Calculated properties

With PET-MAD-S 1.6 (machine-learned potential), we obtain for LaPbAlNbO6 in F-43m (-4.5% biaxial strain in the (001) plane, other dimensions held) an energy difference ΔE with respect to the unstrained lattice of 75.96 meV/atom and an average in-plane stress (σxx + σyy)/2 (tensile > 0) of -25.48 GPa.
With DFT (PBEsol), we obtain for berlinite-type GaPO4 (remark: doubtful: it includes the strain energy of another functional's geometry) a structural energy difference relative to the C2221 form of -9.02 meV/atom.
With DFT (r2SCAN), we obtain for WNbSe2Te2 in P-6m2 a DOS within ~0.2 eV of EF of 0.561 states/eV per atom.
With HSE06@PBE, we obtain for SnZrSe4 in I-4 a calculated VBM–CBM gap of 1.89 eV.
With DFT (LDA), we obtain for orthorhombic Ca2TiRuO6 in Pmm2 (remark: doubtful) a total magnetic moment per atom of 0.01 μB per atom.
With DFT (PBEsol), we obtain for rhombohedral Co3NiSi4 in R3 (biaxial ε∥ = -0.75%, (0001) plane) an out-of-plane strain ε⊥ for the (0001) orientation of 0.589 %.
Calculations on YAl3O6 in R3 (-1.2% uniaxial strain along [0001]) with DFT (LDA) yield a wavenumber of the lowest-lying optical phonon at the Brillouin zone centre (negative if imaginary) of 164.1 cm⁻¹.
With DFT (LDA), we obtain for Sn3SiC2 in P3m1 a DOS within ~0.2 eV of EF of 0.295 states/eV per atom.
With revPBE, we obtain for a sheet of GeBi2Te4 (-1% in-plane uniaxial strain perpendicular to the shortest lattice vector) (remark: doubtful) an EA of 4.20 eV.
Calculations on Pb2ZrSnO6 in Pmm2 (+1.5% uniaxial strain along [100], other dimensions held) with DFT (r2SCAN) yield an effective mass of electrons of 0.36 mₑ.
With DFT (LDA), we obtain for tetragonal CsPbClBr2 in P4/mmm (-3% axial strain in the [100] direction) an effective mass of electrons of 0.16 mₑ.
With DFT (PBEsol), we obtain for triclinic Ba3SrMo4O16 in P1 a calculated direct gap Eg,dir of 3.951 eV.
With PET-OMat-S (machine-learned potential), we obtain for rhombohedral B6P in R-3m (remark: without LO-TO splitting) a top zone-centre optical mode of 1034 cm⁻¹.
With PBE+D3(BJ), we obtain for rock salt AgCl in Fm-3m (biaxial ε∥ = -1%, (111) plane) a V/N of 21.1 Å³ per atom. Experiment gives unstrained AgCl (Fm-3m) a volume of 21.33 Å³/atom (diffraction).
With HSE06@PBE, we obtain for orthorhombic SnSO4 in Pnma (at 3 gigapascals) a calculated VBM–CBM gap of 4.76 eV.
Calculations on rhombohedral CdZnSn2O6 in R3 ((0001) biaxial strain, ε∥ = +1%, ε⊥ = 0) with PBE0@PBE yield a calculated VBM–CBM gap of 3.23 eV.
Calculations on tetragonal In5GaBi6 in P-4m2 with PET-OMAD-S (machine-learned potential) yield an incompressibility of 41 GPa.
Calculations on tetragonal scheelite NaO4I (biaxial ε∥ = -3%, (001) plane) with GLLB-SC (remark: doubtful) yield a harmonic mean of the directional hole effective masses of 5.489 mₑ.
Calculations on L12 MnNi3 in Pm-3m with DFT (LDA) yield a total magnetic moment per atom of 1.04 μB per atom. As measured, it has a saturation moment per atom of 1.1 μB (Cu3Au type, 0 K, ordered).
Calculations on hexagonal NaSnN in P63mc with DFT (LDA) yield a formation enthalpy of -0.39 eV/atom.
Calculations on hexagonal HfMoN2 in P-6m2 with DFT (PBEsol) yield a V/N of 10.5 Å³ per atom.
With DFT (r2SCAN), we obtain for tetragonal Mg2SnZnO4 in I4mm (at 6 gigapascals) a calculated direct gap Eg,dir of 2.947 eV.
With RPBE, we obtain for cubic WO3 a calculated direct gap Eg,dir of 1.637 eV. In the lab, WO3 (P21/c) shows a smallest direct gap of 3.5 eV (direct optical gap, photoelectrochemical).
With r2SCANh, we obtain for rhombohedral BiIn2GaO6 in R3 a calculated direct gap Eg,dir of 3.580 eV.